Simulation summary

Within r2SCAN, a tungsten-on-vanadium substitution (site 2 of 4) in V₃S₅ (space group P-1) (substituted fraction x = 1/12) (remark: doubtful: it includes the strain energy of another functional's geometry) is found to have a substitution energy of 1.21 eV. The (110) surface of ScPtAgZn (space group F-43m) (11.3 Å film) was studied in HSE06, where its calculated band gap equals 0.00 eV. A two-dimensional crystal of ScSb₅Se₃Te₆ (space group Cm) (2-layer slab) was studied in r2SCAN+D3(BJ) (remark: doubtful), where its ionization energy equals 5.22 eV. Within PBEsol, the (100) surface plane of Mg₃Y₂Co₂ (space group Cmmm) (5.6-Å-thick slab) is found to have a density of states within about 0.2 eV of the Fermi level of 1.013 states/eV per atom. SrSn₂Se₃ (space group P-3m1) was studied in r2SCAN, where its calculated widest gap near the Fermi level equals 0.646 eV and its calculated gap between filled and empty levels equals 0.646 eV. An arsenic-on-germanium substitution (site 2 of 8) in ordered Sn₀.₂₅Si₀.₂₅Ge₀.₅ (space group P3m1) (substituted fraction x = 1/24) was studied in r2SCAN, where its substitution energy equals 0.27 eV. The (100) surface plane of Hf₄NiGe (space group I422) (12.9-Å-thick slab) was studied in r2SCAN-L (remark: doubtful: it includes the strain energy of another functional's geometry), where its surface energy equals 2.15 J/m2. Ga₇P₃AsSb₃ (space group P1) was studied in HSE06, where its calculated gap between filled and empty levels equals 0.078 eV. A neutral H interstitial in TiTaAl4 (space group Cmcm) (36-atom cell) was studied in r2SCAN, where its largest shift of a host atom equals 0.067 Å. A sulfur-on-oxygen substitution (next to 1 Ga and 2 Ta) in gallium tantalate (GaTaO₄) (space group Cmmm) (substituted fraction x = 1/16) was studied in r2SCAN, where its calculated widest gap near the Fermi level equals 2.106 eV and its calculated gap between filled and empty levels equals 2.106 eV. In the lab, undoped GaTaO4 (P2/c) shows a band gap of 4.61 eV (powder, diffuse reflectance). The (010) surface plane of HfH₂Se₂ (space group C2/m) (11.4-Å-thick slab) was studied in HSE06, where its calculated band gap equals 1.71 eV. Within r2SCAN, a silicon-on-nickel substitution in L12 Ni₃Ge (space group Pm-3m) (substituted fraction x = 1/24) is found to have a density of states within about 0.4 eV of the Fermi level of 0.558 states/eV per atom. Within LDA, a phosphorus-on-tellurium substitution (site 1 of 2) in Hf₅S₂Se₆Te₂ (space group P3m1) (substituted fraction x = 1/6) is found to have a density of states within about 0.4 eV of the Fermi level of 0.185 states/eV per atom. A (001) slab of BiAlO₃ (~10 Å thick, indexed on the ordered crystal's axes) was studied in HSE06, where its electron affinity equals 3.54 eV. YTi₂Rh₃ (space group P4/mmm) was studied in PBEsol, where its bulk modulus equals 161 GPa. A barium-on-lutetium substitution in beta-lutetium pyrosilicate (substituted fraction x = 1/6) was studied in HSE06 (remark: doubtful: it includes the strain energy of another functional's geometry), where its substitution energy equals 5.48 eV. Within GW (G₀W₀@HSE06), Ca2MgAsBi (space group Cmc21) is found to have a calculated band gap of 1.66 eV. The (100) surface plane of SrMnIrP₂ (space group I-4m2) (5.9-Å-thick slab) was studied in r2SCAN, where its net moment equals 0.60 μB/atom. Within PBEsol, the (100) surface plane of HfCo₂Ga₅ (space group I4/mmm) (7.8-Å-thick slab) is found to have a density of states within about 0.2 eV of the Fermi level of 0.680 states/eV per atom and a largest spin moment on one atom of 0.000 μB. YCuSi₃ (space group P2/m) was studied in HSEsol, where its calculated band gap equals 0.00 eV. Within r2SCAN, MgIr₄Zn₂Ga (space group P4/mmm) is found to have a lattice constant a of 4.272 Å and a lattice constant c of 6.064 Å. Within MACE-MPA-0 (machine-learned potential), a molybdenum-on-hafnium substitution in Hf₂NiAl₃ (space group P6₃/mmc) (substituted fraction x = 1/12) is found to have a substitution energy of 0.43 eV. A germanium-on-silicon substitution (4-fold site) in NdRhSi₃ (space group I4mm) (with 16.7% germanium) was studied in TASK (remark: doubtful: the cells may be in different spin or electronic states, so their differences needn't come from the stated change), where its density of states within about 0.4 eV of the Fermi level equals 0.736 states/eV per atom, its spin polarisation near the Fermi level equals 64.31 %, its net spin moment of the cell equals 6.832 μB and its largest spin moment on one atom equals 3.172 μB. Within r2SCAN+SOC, the (10-10) surface plane of C14 Laves phase CaCd₂ (10.3-Å-thick slab) is found to have a density of states within about 0.2 eV of the Fermi level of 0.591 states/eV per atom.